Calculated properties

At the HSEsol level, a (110)-oriented GaB2As3 surface in Cmc21, No. 36 (16.1 Å film) shows a calculated min. direct gap of 1.879 eV. At the PBE level, the (010) surface of LiAg3Br4 in C2/m (6.1 Å film) shows a calculated min. direct gap of 1.442 eV. According to HSE06@PBE, Hg3B2O6 in R-3c, No. 167 has a calculated min. direct gap of 3.754 eV. At the r2SCAN level, Ge3Si in R3m, No. 160 shows a calculated min. direct gap of 0.784 eV. At the optB88-vdW level, CaSrH4 in Pmn21, No. 31 shows a calculated min. direct gap of 3.892 eV. At the LDA level, a (11-20)-oriented 2H-gallium arsenide surface (12.2 Å film) shows a calculated min. direct gap of 0.844 eV. As measured, bulk GaAs (sphalerite, F-43m) has a band gap of 1.43 eV (at Γ). According to HSE06@PBE, In2Al2BP5 in Cm, No. 8 has a calculated min. direct gap of 1.673 eV. According to HSE06@PBE, a thin film exposing the (010) face of hafnium oxide (about 8 Å thick) has a calculated min. direct gap of 3.348 eV. At the BLYP level, a (110)-oriented zinc-blende aluminum nitride surface (6.2 Å film) shows a calculated min. direct gap of 2.897 eV. As measured, AlN (F-43m) has a smallest direct gap of 5.93 eV (film, spectroscopic ellipsometry). At the HSEsol level, barium zinc oxysulfide in Cmcm, No. 63 shows a calculated min. direct gap of 3.677 eV. At the HSE06 level, a (10-10)-oriented wurtzite lithium chloride surface (3.4 Å film) shows a calculated min. direct gap of 7.286 eV. As measured, bulk LiCl (NaCl structure, Fm-3m) has a band gap of 9.4 eV. According to LDA, a nanosheet of 3R-molybdenum diselenide in R3m, No. 160 (1 layer) has a calculated min. direct gap of 1.563 eV. As measured, bulk MoSe2 (P63/mmc) has a smallest direct gap of 1.47 eV (single crystal, optical absorption). According to HSEsol, a nanosheet of GeBi2Te4 in R-3m, No. 166 (2 layers) has a calculated min. direct gap of 0.983 eV. As measured, bulk GeBi2Te4 (R-3m) has a band gap of 0.2 eV (0 K). At the PBE+D3(BJ) level, a sheet of Bi2Sb2Se3S3 in Cm (2 layers) shows a calculated min. direct gap of 0.424 eV. At the HSE06@PBE level, a (100)-oriented ZnPbPF surface in P4/nmm, No. 129 (5.9 Å film) shows a calculated min. direct gap of 1.663 eV. At the PBEsol level, a (11-20) film of InN (about 7 Å thick, with Al for the outermost In) shows a calculated min. direct gap of 1.059 eV. At the HSE06@PBE level, rock-salt PbTe in Fm-3m shows a calculated min. direct gap of 1.113 eV. When PbTe (Fm-3m) is measured, the smallest direct gap is 0.32 eV (rocksalt, 300 K, direct). At the HSE06@PBE level, Sb4Se5S in Pmn21 shows a calculated min. direct gap of 1.261 eV. At the PBE+D3(BJ) level, a nanosheet of Sn2HfS5Se in Cm, No. 8 (1 layer) shows a calculated min. direct gap of 1.375 eV. At the WC level, a (010)-oriented In2BrI surface in Amm2, No. 38 (9.3 Å film) shows a calculated min. direct gap of 1.350 eV. At the PBEsol level, a (110)-oriented half-Heusler SnInLi surface in F-43m, No. 216 (4.7 Å film) shows a calculated min. direct gap of 0.650 eV. According to PBE0@PBE, the (110) surface of 3C-SiC in F-43m (9.2 Å film, hydrogen-capped) has a calculated min. direct gap of 3.619 eV. In the lab, bulk SiC (cubic, F-43m) shows a smallest direct gap of 6.0 eV (300 K). According to LDA (VWN), a sheet of WSSe in P-3m1 (1 layer) has a calculated min. direct gap of 1.798 eV. In the lab, WSSe (alloy, P63/mmc) shows an optical gap of 1.77 eV (1 layer, micro-photoluminescence peak). At the BLYP level, the (110) surface of BeSnP2 in I-42d (9.5 Å film) shows a calculated min. direct gap of 0.801 eV. At the PBEsol level, a (100)-oriented Hf2LaKO6 surface in I-42m, No. 121 (5.7 Å film) shows a calculated min. direct gap of 3.876 eV. At the PBE+D3 level, gallium oxide in R-3, No. 148 shows a calculated min. direct gap of 2.633 eV. Experimentally, Ga2O3 (β, C2/m) has a smallest direct gap of 4.9 eV (ARPES). At the HSE06 level, scandium(III) selenide in Pnma, No. 62 shows a calculated min. direct gap of 0.970 eV. Measurements on Sc2Se3 (Fddd) find a band gap of 2.13 eV. According to r2SCAN+D3(BJ), InGaSSe in P63mc has a calculated min. direct gap of 0.998 eV. At the HSE06@PBE level, Mg2ZnO3 in P-3m1 shows a calculated min. direct gap of 5.092 eV. At the HSEsol level, a (11-20)-oriented anti-CdCl2-type cesium oxide surface (8.2 Å film) shows a calculated min. direct gap of 1.744 eV. In the lab, bulk Cs2O (R-3m) shows a smallest direct gap of 2.2 eV (powder, 4.2 K, optical absorption). According to HSE06@PBE, GaBiCS in R3m, No. 160 has a calculated min. direct gap of 2.201 eV. According to HSE06@PBE, Zn2BeS3 in P3m1, No. 156 has a calculated min. direct gap of 4.010 eV.